Compound; Space group; System; lab value; Functional; Remark; Result
lithium silver chloride LiAg3Cl4; C2/m; (001) biaxial strain, ε = +3%; -; DFT-PBE; -; me* 0.31 m_0
intermetallic MoAl5; P6_322; uniaxial strain ∥ [0001]: +2%; unstrained MoAl5 (P6322): volume 15.43 Å³/atom (diffraction); optB86b-vdW; -; volume per atom 15.5 Å^3/atom
niobium molybdenum silicide Nb3MoSi8; P2/m; -; -; LAK; -; DOS near EF (about ±0.4 eV) 0.262 states/eV per atom
ZrGeO4; P-4m2; -; -; GW (G₀W₀@PBE); -; computed Eg (direct) 1.849 eV
rubidium silver iodide RbAgI2; P-3m1; under 4 GPa; -; DFT-PBE; -; volume per atom 33.4 Å^3/atom
Ca3TiCAs2; P-6m2; under 2 GPa; -; DFT-PBEsol; not the ground state; "DOS near EF (about ±0.2 eV) 0.566 states/eV per atom; spin polarization P close to the Fermi level 9.03 %; maximum local spin moment 0.874 Bohr magnetons"
Hf4Al2CN; P-3m1; -; -; PET-MAD-S 1.6 (machine-learned potential); -; volume per atom 16.0 Å^3/atom
Al3As2Sb; I-4m2; -; -; DFT-r2SCAN; doubtful; me* 0.16 m_0
tantalum tungsten molybdenum nitride Ta2W3MoN6; P3m1; (11-20) biaxial strain, ε = +3%; -; PET-OMat-S (machine-learned potential); -; volume per atom 12.6 Å^3/atom
TaGe2; I4/mmm; +1% uniaxial strain along [100]; unstrained TaGe2 (P6222): volume 15.79 Å³/atom (diffraction); PET-OMat-S (machine-learned potential); -; volume per atom 16.6 Å^3/atom
aluminum indium nitride AlInN2; R3m; -; -; DFT-PBEsol; -; volume per atom 12.9 Å^3/atom
CsRbSbTlCl6; F-43m; -; -; PBE0; -; computed Eg 2.48 eV
hafnium tungsten sulfide HfWS5; I4mm; -; -; DFT-PBE; -; DOS near EF (about ±0.2 eV) 0.483 states/eV per atom
HfTi7Si7Ge; Pm; -; -; PET-OMat-S (machine-learned potential); -; formation energy -0.74 eV/atom
tantalum vanadium nitride TaVN2; P-6; -; -; MACE-MPA-0 (machine-learned potential); -; formation energy -0.86 eV/atom
GeBiSbTe4; R3m; (0001) biaxial strain, ε = +0.8%; -; DFT (LDA); -; DOS near EF (about ±0.2 eV) 0.180 states/eV per atom
Th3P4-type Hf3N4; -; (111) biaxial strain, ε = +2%; -; DFT-PBE; -; "orientationally averaged effective hole mass (harmonic average) 0.524 m_0; avg. in-plane stress (+ = tension) 5.629 GPa"
intermetallic ScNbSn4; F222; (010) biaxial strain, ε = +2%; -; DFT-PBEsol; -; "a-axis length 5.645 angstrom; lattice constant b 9.340 angstrom; unit-cell edge length c 9.967 angstrom; calculated density 7.745 g/cc; average distance from each atom to its closest neighbor 2.958 angstrom; shortest Sc–neighbor distance in the first coordination shell 2.954 angstrom"
scandium cadmium indium oxide ScCdInO4; Imma; uniaxial strain ∥ [100]: +3%; -; DFT-r2SCAN; -; me* 0.28 m_0
CdZnSeTe; P3m1; (11-20) biaxial strain, ε = +1.5%; -; DFT (LDA); -; volume per atom 28.0 Å^3/atom
Al3PAsSb; P3m1; on the lattice of Ga3PAsSb; -; MACE-MPA-0 (machine-learned potential); -; "G_VRH 30.78 GPa; VRH Young's modulus 79.74 GPa; c11 110.5 GPa; c12 42.74 GPa; c13 38.91 GPa; c33 122.2 GPa"
intermetallic PtNi3Al4; P4/mmm; -; -; TPSS; -; DOS near EF (about ±0.2 eV) 0.401 states/eV per atom
TaNbCN; R3m; -; -; DFT-PBEsol; -; "DOS near EF (about ±0.4 eV) 0.311 states/eV per atom; E − E(R-3m order, 25% unlike pairs) -5.668 meV per atom"
intermetallic PtNi3; Pmmm; -; -; EAM (force field); -; volume per atom 11.5 Å^3/atom